crystal; symmetry; system; method; remark; calculated smallest direct gap [eV]; observed
In2GaTeSe2; P3m1, #156; +1.6% [11-20] uniaxial strain, lateral dimensions fixed; TASK; -; 0.839; -
stannite-type Cu2ZnSnSe4; -; ε_biax = -2% in the (110) plane; HSE06 hybrid DFT; -; 0.572; unstrained Cu2ZnSnSe4 (I-4): band gap = 1.0 eV
ZnAlAsS; R3m, #160; -3.6% (0001) biaxial strain, out-of-plane dimension fixed; DFT (PBEsol); -; 1.242; -
GaAl2As2Sb; I-4m2, #119; +2.25% axial strain in the [100] direction; evGW@r2SCAN; -; 1.895; -
Ag6TeO6; R-3, #148; -; HISS+SOC; -; 2.462; -
Rb2InBiCl6; R3, #146; -; r2SCAN meta-GGA; -; 2.328; -
KYPo2; P63/mmc, #194; -; HSE06 hybrid DFT; -; 2.377; -
ordered BCl1.5I1.5; P-6, #174; at p = 1 GPa; rVV10; -; 2.479; -
Al3B4N7; R3m, #160; at p = 5 GPa; sX-LDA; -; 5.175; -
CaGe3S4; Pm, #6; ε_biax = +1.2% in the (010) plane; r2SCAN+rVV10; doubtful: this method may have relaxed the cell to another structure than the given one; 0.921; -
Ba2MgCdZn2Se6; C2/m; +1.6% biaxial strain in the (010) plane, other dimensions held; DD-RSH-CAM; -; 3.271; -
Mg2HfO4; C2/m, #12; -; r2SCAN50; -; 8.748; -
BaTiO3; Amm2, #38; +2.25% shear, axes [100] and [001]; DFT (PBEsol); -; 2.572; unstrained BaTiO3 (P4mm): smallest direct gap = 3.05 eV (298 K, optical absorption)
Mg2PtO4; Cmmm, #65; -; HSE06 hybrid DFT; -; 3.772; -
ordered PbS0.5Se0.5; I41/amd, #141; at p = 3 GPa; HSE06 hybrid DFT; -; 0.590; PbS0.5Se0.5 (alloy, Fm-3m) at ambient pressure: band gap = 0.33 eV (300 K)
BiTlSe3; R3m; on the lattice of BiInSe3; r2SCAN+rVV10; -; 0.940; -